At the r2SCAN level, intermetallic Y$_3$Mg$_2$Os (P4/mmm, No. 123) shows a bulk modulus B of 55 GPa.
According to r2SCAN+U, CrZrO$_4$ (chromium zirconium oxide) (C2/c, No. 15) has a bulk modulus B of 237 GPa.
According to r2SCAN, AgCO$_3$ (C2/c, No. 15) has a bulk modulus B of 69 GPa.
According to r2SCAN, intermetallic CaLaCu$_4$ (Imm2, No. 44) has a bulk modulus B of 64 GPa.
According to PBEsol, La$_3$InC (lanthanum indium carbide) (Pm$\bar{3}$m, No. 221) has a bulk modulus B of 60 GPa.
According to r2SCAN, BaBe$_2$N$_2$ (barium beryllium nitride) (I4/mcm, No. 140) has a bulk modulus B of 105 GPa.
According to r2SCAN, LuMn$_6$Sn$_4$Ge$_2$ (lutetium manganese tin germanide) (P6/mmm, No. 191) has a bulk modulus B of 70 GPa.
According to r2SCAN+D4, HfTe$_3$ (hafnium telluride) (P2$_1$/m, No. 11) has a bulk modulus B of 31 GPa. Measurements on it find a bulk modulus of 45.3 GPa (295 K, high-pressure synchrotron powder diffraction).